Simulation summary

At the mTASK level, Ni_Al in CuHg2AlTe4 in Pmn21, #31 (1/4 substitution) shows a theoretical largest spacing between adjacent energy levels near the Fermi level of 0.578 eV and a theoretical gap between the highest occupied and lowest unoccupied levels of 0.000 eV.

According to rev-vdW-DF2, Nb_Hf in Sr2HfSnO6 in P21/c, #14 (1/4 substitution) (remark: doubtful: it includes the strain energy of another functional's geometry) has a substitution energy of 4.08 eV.

At the HSE level, the (10-10) surface of Ti5V7 in P-3m1 (8.6 Å film) shows a WF of 4.01 eV.

At the mTASK level, Br_S (site 1 of 3) in LiBa2GaS4 in P21/m, #11 (1/16 substitution) shows a total spin moment m_s of the cell of 1 μB and a highest spin moment of any atom of 0.372 μB.

According to GGA-PBEsol, a (11-20) slab of MoCo3Si5 in P3m1, #156 (thickness t = 7.5 Å) has a surface formation energy of 2.25 J m-2.

According to DFT-LDA, the (010) surface of Cu2NiO3 in Pmmn (14.0 Å film) (remark: not the ground state; doubtful: it includes the strain energy of another functional's geometry) has a surface formation energy of 1.09 J m-2.

According to r²SCAN+D3(BJ)-ATM, Ga_Si in SiS2 in P21/c, #14 (1/12 substitution) has a total spin moment m_s of the cell of 1 μB and a highest spin moment of any atom of 0.124 μB.

According to HSEsol, the (110) surface of Y2CoZn in P4/mmm (7.2 Å film) (remark: doubtful) has a WF of 3.44 eV.

According to PBEsol+SOC, a (10-10) slab of Li3CeSb2 in P-3m1, #164 (thickness t = 11.8 Å) has a net spin moment of 0.15 μ_B/atom.

According to CAM-B3LYP, Sr2OI2 in Ibam, #72 has a theoretical largest spacing between adjacent energy levels near the Fermi level of 7.219 eV and a theoretical gap between the highest occupied and lowest unoccupied levels of 7.219 eV.

In the lab, Th2N2Se (P-3m1) shows a = 4.029, c = 7.156 Å (X-ray diffraction). At the r²SCAN level, Th2N2Se in P-3m1 shows a unit-cell parameter a of 4.040 Å and a lattice parameter c of 7.194 Å.

At the optB88-vdW level, a (111) slab of Sr2Ca6Ir in Fm-3m, #225 (thickness t = 6.5 Å) (remark: doubtful) shows a WF of 1.67 eV.